DFT results

ScAgV2O7 (space group C2)
functional: HSE06
volume: 13.8 Å³/atom

Cd4 Se5 Te1 Zn2 (space group P3m1)
functional: BEEF-vdW
volume: 29.4 Å³/atom

Al3 Cu1 Mo2 (space group P4/mmm), -1% biaxial strain in the (001) plane
functional: PBEsol
volume: 14.5 Å³/atom

K6Fe2O5 (space group Cm)
functional: PBEsol
volume: 19.5 Å³/atom

MgTe (magnesium telluride) (space group Fm-3m)
functional: PBEsol
volume: 25.7 Å³/atom
measured: MgTe (P63mc): volume = 33.00 Å³/atom (diffraction)

C1 Si3 (space group P-4m2)
functional: GFN1-xTB (tight binding)
volume: 16.0 Å³/atom

Hg3 Ni2 Zr1 (space group P6/mmm)
functional: LDA
volume: 17.0 Å³/atom

Al6 Co1 Cu2 Pt1 (space group P3m1)
functional: MACE-MPA-0 (machine-learned potential)
volume: 14.8 Å³/atom

C3 Ge3 Si4 (space group Cm)
functional: GFN1-xTB (tight binding)
volume: 15.5 Å³/atom

Mg1 Pd3 (space group Pmmn), at 3 GPa
functional: PET-OMat-S (machine-learned potential)
volume: 15.3 Å³/atom

Ga1 Se2 (space group P1), +2.4% uniaxial strain along [100]
functional: r2SCAN
volume: 26.4 Å³/atom

Hf2WNi4Ge4 (space group Immm)
functional: HISS
volume: 14.0 Å³/atom